Computed values

Within GGA-PBE, MgO [#225] is found to have a stiffness matrix element C44 of 143.3 GPa. When MgO (Fm-3m) is measured, the C44 is 156.13 GPa (single crystal, 298 K).

Within PBEsol+D3(BJ), KF [Fm-3m] (+1.6% biaxial strain in the (001) plane) is found to have a volume of 18.3 Å³/atom. As measured, unstrained KF (Fm-3m) has a volume of 19.11 Å³/atom (diffraction).

SnPtS2Se2 [P3m1] was studied in r2SCAN+rVV10, where its stiffness matrix element C33 equals 27.70 GPa, its stiffness matrix element C44 equals 11.95 GPa and its VRH Poisson's ratio equals 0.248.

Within LDA, a nanosheet of MnNiSSe is found to have a D(E) averaged from about 0.2 eV below to about 0.2 eV above EF of 0.519 states/eV per atom.

Within PBEsol+D3(BJ), Sr3AsSb [#221] (at 2 GPa) is found to have a volume of 34.9 Å³/atom.

Within PBE+D3(BJ), Zn2SbBr [R3m] is found to have a volume of 28.6 Å³/atom.

CaTiO2S [#123] was studied in revPBE (remark: doubtful: it includes the strain energy of another functional's geometry), where its formation energy from the elements equals -2.31 eV atom⁻¹.

Si3Ge2Sn [#44] (+1% biaxial strain in the (001) plane) was studied in GFN1-xTB (tight binding), where its volume equals 24.4 Å³/atom.

ilmenite-type MnTiO3 was studied in AM05, where its theoretical direct band gap equals 1.492 eV.

InBP2 [#187] (on the lattice of GaBP2) was studied in LDA, where its D(E) averaged from about 0.2 eV below to about 0.2 eV above EF equals 0.095 states/eV per atom.

Within r²SCAN, HfWO5 [#107] is found to have a volume of 19.2 Å³/atom.

Within GGA-PBE, Mg2Zn2S2SeTe [#1] (-1% biaxial strain in the (001) plane) is found to have a CBM effective mass of 0.19 m0.